Calculated properties

Q: What does WC give for TiGa3N4 in Pm-3m (remark: doubtful: it includes the strain energy of another functional's geometry)?
A: The ΔH_f is -0.47 eV/atom.

Q: What does PET-OMat-S+D3(BJ) (machine-learned potential) give for PbSiC2 in P63mc?
A: The ΔH_f is 0.82 eV/atom.

Q: What does PBE give for In3Na5O4 in I4/mmm?
A: The ΔH_f is -0.92 eV/atom.

Task: estimate the PBEsol result for CdFeSSe in Cm.
Answer: ΔH_f -0.27 eV/atom

Task: estimate the r²SCAN+rVV10 result for GeIn2STe3 in R3m (remark: doubtful: it includes the strain energy of another functional's geometry).
Answer: ΔH_f -0.34 eV/atom

Task: estimate the PBEsol result for Ag2Mg2CS in P4mm.
Answer: ΔH_f 0.14 eV/atom

Task: estimate the r²SCAN+D3(BJ) result for InGa3S4 in P3m1.
Answer: ΔH_f -0.78 eV/atom

Q: What does r2SCAN give for ordered InP0.25As0.75 in Pmm2?
A: The ΔH_f is -0.39 eV/atom.

Task: estimate the r²SCAN+rVV10 result for Sn2SiGe3 in P3m1 (remark: doubtful: it includes the strain energy of another functional's geometry).
Answer: ΔH_f 0.07 eV/atom

Task: estimate the PBEsol result for ordered Hf0.5Zr0.5Sn0.5Si0.5Se4 in Pmmm.
Answer: ΔH_f -0.64 eV/atom

Task: estimate the PBEsol result for Ga7BP8 in Pm.
Answer: ΔH_f -0.35 eV/atom

Task: estimate the PBE result for ordered Ba0.5Sr0.5TiO3 in Amm2.
Answer: ΔH_f -2.93 eV/atom

Q: What does PBE give for 9R-BaGeO3 in R-3m?
A: The ΔH_f is -2.17 eV/atom.

Q: What does PBE give for NbMn3Ag2C in Fd-3m?
A: The ΔH_f is 0.59 eV/atom.

Q: What does PBEsol give for δ-AuSn in P63/mmc?
A: The ΔH_f is -0.21 eV/atom.
As measured, it has a formation enthalpy of -0.158 eV per atom (at 273 K, by metal solution calorimetry).

Task: estimate the PET-OMAD-S (machine-learned potential) result for Al3P2Sb in P3m1.
Answer: ΔH_f -0.36 eV/atom

Task: estimate the vdW-DF-C09 result for Na2SbNbO6 in R-3.
Answer: ΔH_f -2.25 eV/atom

Task: estimate the PBEsol result for Ba4P2FCl in C2/m.
Answer: ΔH_f -1.81 eV/atom

Task: estimate the LDA result for BeSO4 (beryllium sulphate) in F-43m (remark: doubtful: it includes the strain energy of another functional's geometry).
Answer: ΔH_f -2.09 eV/atom
Experimentally, BeSO4 (I-4) has a formation enthalpy of -1201 kJ/mol (298 K).

Task: estimate the WC result for LiCo6Bi4 in P-6m2 (remark: doubtful: it includes the strain energy of another functional's geometry).
Answer: ΔH_f 0.34 eV/atom

Q: What does PBEsol give for ordered ZnS0.8Te0.2 in R-3m?
A: The ΔH_f is -0.45 eV/atom.

Q: What does LDA give for CrNi3Tl2Se4 in P-4m2 (remark: doubtful: it includes the strain energy of another functional's geometry)?
A: The ΔH_f is -0.14 eV/atom.

Task: estimate the rev-vdW-DF2 result for ordered SnS0.25Se0.25Te0.5 in Pm.
Answer: ΔH_f -0.40 eV/atom

Task: estimate the PBEsol result for CoSi2 (cobalt disilicide) in Cmce.
Answer: ΔH_f -0.54 eV/atom
Experiment gives CoSi2 (Fm-3m) a formation enthalpy of -102.9 kJ/mol.